Calculated properties

GGA-PBEsol run on Ru-Co-Al compound RuCo2Al3 (space group P4/mmm) finished: C33 = 350.2 GPa, C44 = 137.3 GPa, Poisson's ratio νH in the Hill approximation = 0.243, isotropic aggregate VP = 7.253 km/s, shear sound speed (polycrystalline) = 4.227 km/s, Debye temperature from elastic constants = 610.3 K
GGA-PBEsol run on barium aluminum oxide (Ba3AlO5) (space group I4/mcm) finished: C33 = 142.0 GPa, C44 = 49.74 GPa, Poisson's ratio νH in the Hill approximation = 0.291, isotropic aggregate VP = 4.697 km/s, shear sound speed (polycrystalline) = 2.550 km/s, Debye temperature from elastic constants = 333.4 K
GGA-PBEsol run on barium yttrium oxide (BaY2O2) (space group I4/mmm) finished: C33 = 52.11 GPa, C44 = 7.49 GPa, ħω_p (directional average) = 1.770 eV, basal-plane Drude plasma energy ħω_p = 1.945 eV, unscreened plasma frequency along c = 1.353 eV, direction-averaged resistivity scaling figure of merit (ρ0λ) = 36.68 10⁻¹⁶ Ω m²
GGA-PBEsol run on Sc-Ga-Al compound ScGa3Al2 (space group P-3m1) finished: C33 = 156.0 GPa, C44 = 48.38 GPa, unscreened plasma frequency along c = 3.206 eV, product of resistivity and electron mean free path in the ab plane = 21.08 10⁻¹⁶ Ω m², Poisson's ratio νH in the Hill approximation = 0.265, isotropic aggregate VP = 5.303 km/s
GGA-PBEsol run on tantalum niobium titanium carbide (Ta3NbTi2C6) (space group P3m1) finished: C33 = 563.0 GPa, C44 = 249.2 GPa, Poisson's ratio νH in the Hill approximation = 0.206, isotropic aggregate VP = 7.666 km/s, shear sound speed (polycrystalline) = 4.664 km/s, Debye temperature from elastic constants = 697.7 K
GGA-PBEsol run on Ag2Cu3In (space group P-62m) finished: C33 = 210.3 GPa, C44 = 37.95 GPa, ħω_p (directional average) = 7.714 eV, basal-plane Drude plasma energy ħω_p = 7.101 eV, unscreened plasma frequency along c = 8.812 eV, direction-averaged resistivity scaling figure of merit (ρ0λ) = 9.373 10⁻¹⁶ Ω m²
GGA-PBEsol run on Nb4B2SnS (space group P-6m2) finished: C33 = 289.6 GPa, C44 = 142.0 GPa, Poisson's ratio νH in the Hill approximation = 0.255, isotropic aggregate VP = 6.514 km/s, shear sound speed (polycrystalline) = 3.737 km/s, Debye temperature from elastic constants = 501.8 K
GGA-PBEsol run on strontium aluminum molybdenum oxide (Sr3Al2MoO9) (space group P-3m1) finished: C33 = 340.3 GPa, C44 = 95.57 GPa, Poisson's ratio νH in the Hill approximation = 0.242, isotropic aggregate VP = 7.542 km/s, shear sound speed (polycrystalline) = 4.400 km/s, Debye temperature from elastic constants = 648.9 K
GGA-PBEsol run on thallium cadmium indium iodide (TlCdInI6) (space group P312) finished: C33 = 15.72 GPa, C44 = 7.28 GPa, frequency of the highest optical mode at Γ in the computed cell = 139.5 cm⁻¹, Poisson's ratio νH in the Hill approximation = 0.341, isotropic aggregate VP = 2.090 km/s, shear sound speed (polycrystalline) = 1.026 km/s
DFT-LDA run on W-Ni-In compound WNi3In2 (space group P4/mmm) finished: C33 = 224.1 GPa, C44 = 96.63 GPa, Poisson's ratio νH in the Hill approximation = 0.353, isotropic aggregate VP = 4.794 km/s, shear sound speed (polycrystalline) = 2.288 km/s, Debye temperature from elastic constants = 319.4 K
GGA-PBEsol run on Ga4NP2Sb (space group P-4m2) finished: C33 = 113.3 GPa, C44 = 51.33 GPa, Poisson's ratio νH in the Hill approximation = 0.306, Vickers hardness predicted by an empirical model = 5.793 GPa, isotropic aggregate VP = 5.177 km/s, shear sound speed (polycrystalline) = 2.738 km/s
GGA-PBEsol run on Y-Ag-Ga compound YAg2Ga2 (space group I4/mmm) finished: C33 = 134.8 GPa, C44 = 37.77 GPa, Poisson's ratio νH in the Hill approximation = 0.361, isotropic aggregate VP = 4.155 km/s, shear sound speed (polycrystalline) = 1.938 km/s, Debye temperature from elastic constants = 243.3 K
GGA-PBEsol run on Li2LaAlO4 (space group I-42m) finished: C33 = 142.7 GPa, C44 = 51.26 GPa, Poisson's ratio νH in the Hill approximation = 0.305, isotropic aggregate VP = 6.524 km/s, shear sound speed (polycrystalline) = 3.458 km/s, Debye temperature from elastic constants = 516.2 K
HSE run on copper hafnium arsenide (Cu2HfAs2) (space group P-3m1) finished: C33 = 183.3 GPa, C44 = 49.48 GPa, Poisson's ratio νH in the Hill approximation = 0.295, isotropic aggregate VP = 4.584 km/s, shear sound speed (polycrystalline) = 2.472 km/s, Debye temperature from elastic constants = 318.4 K
GGA-PBEsol run on tetragonal barium molybdate(VI) finished: C33 = 84.15 GPa, C44 = 27.81 GPa, Poisson's ratio νH in the Hill approximation = 0.325, isotropic aggregate VP = 4.392 km/s, shear sound speed (polycrystalline) = 2.237 km/s, Debye temperature from elastic constants = 294.1 K; vs experiment: Debye temperature 295 K (calorimetric, relaxation calorimetry at very low temperatures)
DFT-LDA run on CdCa2Se2F2 (space group P-4m2) finished: C33 = 106.4 GPa, C44 = 30.61 GPa, Poisson's ratio νH in the Hill approximation = 0.301, isotropic aggregate VP = 4.788 km/s, shear sound speed (polycrystalline) = 2.555 km/s, Debye temperature from elastic constants = 319.7 K